Simulation summary

When AlAgSr (space group #194) is calculated with r²SCAN, the volume is 27.1 Å³/atom.
We ran r²SCAN+rVV10 on Cd3Na2S6 (space group #5) and found that its volume is 23.2 Å³/atom.
We ran r²SCAN on In2SiO3 (space group #62) and found that its volume is 19.9 Å³/atom.
When SiO2 (P6222) is measured, the volume is 13.23 Å³/atom (diffraction). When beta-quartz SiO2 is calculated with HSE, the volume is 13.7 Å³/atom.
When Pd5CaC3 (space group #123) is calculated with r²SCAN, the volume is 14.8 Å³/atom.
When TiNb2O7 (space group C2/c) (no spin) is calculated with r²SCAN+rVV10, the volume is 11.4 Å³/atom.
When SnAlInO4 (space group #12) is calculated with r²SCAN+rVV10, the volume is 13.5 Å³/atom.
When ZnPd2Ni (space group #139) is calculated with r²SCAN, the volume is 13.4 Å³/atom.